Calculated properties

Q: What does LDA give for beta-InSe (P63/mmc)?
A: The calculated largest eigenvalue gap in the neighborhood of the Fermi level is 0.243 eV and the calculated electronic gap between occupied and empty levels is 0.243 eV.
Experiment gives it a band gap of 1.28 eV.

Task: estimate the DSH result for a neutral arsenic self-interstitial (As_i) in ordered Ga0.25Al0.75As (Cm, no. 8) (32-atom cell) (remark: doubtful: the moment doesn't fit the electron count, so bands are partly filled on this k-mesh).
Answer: calculated largest eigenvalue gap in the neighborhood of the Fermi level 0.211 eV, calculated electronic gap between occupied and empty levels 0.000 eV, net spin magnetisation per cell 0.500 Bohr magnetons and largest atomic spin magnetic moment 0.182 Bohr magnetons
In the lab, undoped Ga0.25Al0.75As (alloy, F-43m) shows a band gap of 2.0 eV (300 K, indirect, Schottky barrier photoresponse).

Task: estimate the r²SCAN+rVV10 result for a neutral V-on-Ag antisite in KAg2FeV2O8 (P-3) (42-atom cell) (remark: not the ground state).
Answer: calculated largest eigenvalue gap in the neighborhood of the Fermi level 0.846 eV and calculated electronic gap between occupied and empty levels 0.061 eV

Task: estimate the mBEEF result for Sb substituting for P in LiNiPO4 (Cmcm) (1 in 6).
Answer: calculated largest eigenvalue gap in the neighborhood of the Fermi level 2.186 eV and calculated electronic gap between occupied and empty levels 2.186 eV
In experiments on undoped LiNiPO4 (Pnma), the optical gap is 5.1 eV (powder, main absorption edge in diffuse reflectance).

Task: estimate the r²SCAN result for a neutral vanadium self-interstitial in Mn2VPO7 (Cm, no. 8) (33-atom cell) (remark: doubtful).
Answer: calculated largest eigenvalue gap in the neighborhood of the Fermi level 0.282 eV

Task: estimate the HSE result for substitutional indium on the platinum site (In_Pt) (next to 3 Se and 3 Te) in a sheet of Pt3Se4Te2 (1 in 9).
Answer: calculated largest eigenvalue gap in the neighborhood of the Fermi level 1.143 eV and calculated electronic gap between occupied and empty levels 0.000 eV

Q: What does HISS give for substitutional chlorine on the oxygen site (Cl_O) in barium scandium bismuth oxide (Ba2ScBiO6) (R-3, no. 148) (1 in 18)?
A: The calculated largest eigenvalue gap in the neighborhood of the Fermi level is 2.046 eV, the calculated electronic gap between occupied and empty levels is 1.387 eV, the net spin magnetisation per cell is 1 Bohr magnetons and the largest atomic spin magnetic moment is 0.172 Bohr magnetons.

Task: estimate the r²SCAN result for a neutral S vacancy (next to 1 Pt and 1 S) in BaPtS6 (P-1) (24-atom cell).
Answer: calculated largest eigenvalue gap in the neighborhood of the Fermi level 1.143 eV and calculated electronic gap between occupied and empty levels 1.143 eV